Calculated properties

AuIn2 (Fm-3m), -1.6% uniaxial strain along [111] / r²SCAN+SOC / volume per atom 23 Å3/atom; vs experimental value: unstrained AuIn2 (Fm-3m): volume 22.91 Å³/atom (diffraction)
Al3Ga2InAs6 (Pmm2) / r2SCAN meta-GGA / formation energy per atom -0.5 eV atom⁻¹